## K₂MnBr₆ (I4/m)
r²SCAN+rVV10 results
maximum on-site magnetic moment: 3.17 μ_B
magnetization: 0.00 T
E(lowest non-FM order) − E(FM): -3 meV per magnetic atom

## NaAgS (F4̄3m)
r²SCAN+rVV10 results
net magnetic moment μ: 0.00 Bohr magnetons per atom

## Sc₃Co₄Al (R3̄m)
r²SCAN results
net magnetic moment μ: 0.00 Bohr magnetons per atom

## UB2O6 (C2/c)
r²SCAN+rVV10 results
shear modulus G: 36.4 GPa
elastic modulus (E): 89.2 GPa

## C14 WBe₂ (P6₃/mmc)
r²SCAN results
V/N: 10.4 Å³/atom

## NaSnCl₃ (Imm2)
r²SCAN+rVV10 results
V/N: 28.2 Å³/atom

## FeCrF₆ (P4₂nm)
r²SCAN+rVV10 results
V/N: 11.9 Å³/atom

## LiSr₂Mg₂N₃ (C2/c)
GGA-PBE results
V/N: 17.6 Å³/atom

## Mn₄FeCr₃F₂₀ (P1̄)
r²SCAN+U results
maximum on-site magnetic moment: 4.16 μ_B

## TlCrICl₂ (P4mm)
r²SCAN results
maximum on-site magnetic moment: 3.54 μ_B
magnetization: 0.33 T
absolute spin polarisation at the Fermi level: 100 %
E(lowest non-FM order) − E(FM): 65.7 meV per magnetic atom

## MgFeF₆ (C2)
r²SCAN+U results
remark: the magnetic order is undecided
maximum on-site magnetic moment: 3.29 μ_B
magnetization: 0.00 T
E(lowest non-FM order) − E(FM): -1 meV per magnetic atom

## NaMgP (P6₃/mmc)
HSE06 results
enthalpy of formation: -0.57 eV/atom

## BaMgTaN3 (Imm2)
r²SCAN results
V/N: 14.5 Å³/atom

## Rb₂TiF₆ (P6₃mc)
r²SCAN results
V/N: 16.7 Å³/atom

## BaMnO₂ (P2₁/c), element: Mn
PBEsol+U+V results
average Hubbard interaction ⟨U⟩ by the linear-response (LR) method: 6.51 eV
mean extended Hubbard parameter V for metal–ligand pairs (linear response): 1.03 eV
d character of the VBM (PBEsol+U+V): 22 %

## K2Na13Bi5 (Immm)
r²SCAN+rVV10 results
bulk modulus B_0: 21 GPa

## half-Heusler MnPtSn
r²SCAN results
V/N: 19.9 Å³/atom
measured: volume = 20.48 Å³/atom (diffraction)

## HgGa₂Se₄ (I4̄2m)
an optimally tuned hybrid (PBE-based) results
tuned short-range Fock exchange fraction α: 28.3 %
spread of the Wannier function used for tuning: 2.68 Å²

## BaBe₂(BO₃)₂ (C2/m)
r²SCAN results
enthalpy of formation: -2.94 eV/atom

## BeMnGeTe₄ (I4̄)
r²SCAN+rVV10 results
maximum on-site magnetic moment: 4.35 μ_B
magnetization: 0.00 T
E(lowest non-FM order) − E(FM): -7.8 meV per magnetic atom

## ZrPd₂Zn (Fm3̄m)
GGA-PBE results
volumetric mass density: 9.19 g/cm3
energy relative to competing phases: 1 meV atom⁻¹
cohesive energy E_c: 4.33 eV/atom
total DOS at the Fermi energy: 0.64 per eV per atom

## TlCrS2 (R3m)
HSE06+D3 results
maximum on-site magnetic moment: 2.88 μ_B
magnetization: 0.43 T
E(lowest non-FM order) − E(FM): 0.0 meV per magnetic atom
measured: TlCrS2 (phase not stated): saturation moment per atom = 0.497 μB (powder, 3 K)

## BaHgSe₂ (Pmc2₁)
r²SCAN+rVV10 results
volumetric mass density: 6.63 g/cm3
energy relative to competing phases: -15 meV atom⁻¹
cohesive energy E_c: 3.46 eV/atom

## Li₂Fe₂(SO₄)₂F₃ (P1)
r²SCAN+U results
calculated energy band gap: 0.87 eV

## Nb₂MoAu₂ (I4/mmm)
r²SCAN results
V/N: 17.1 Å³/atom

## CaAc₂HfO₆ (R3)
HSE06 results
enthalpy of formation: -3.46 eV/atom

## Y₂Mg₇S₁₀ (C2/m)
HSE06 results
calculated energy band gap: 3.36 eV

## CsLiGa2Br6 (R3)
a fit to the RPA's screening (on r²SCAN's bands) results
screening parameter μ: 1.13 Å⁻¹

## RbI (P6₃/mmc)
r²SCAN+rVV10 results
calculated energy band gap: 4.14 eV
measured: RbI (rocksalt, Fm-3m): band gap = 6.1 eV

## KCo₂F₆ (F4̄3m)
HSE06 results
V/N: 13.9 Å³/atom

## Na₃CuF₄ (Cm)
r²SCAN+rVV10 results
volumetric mass density: 3.45 g/cm3
energy relative to competing phases: 81 meV atom⁻¹
cohesive energy E_c: 3.90 eV/atom

## Ga2Si2Te5 (F-43m)
GGA-PBE results
calculated energy band gap: 1.66 eV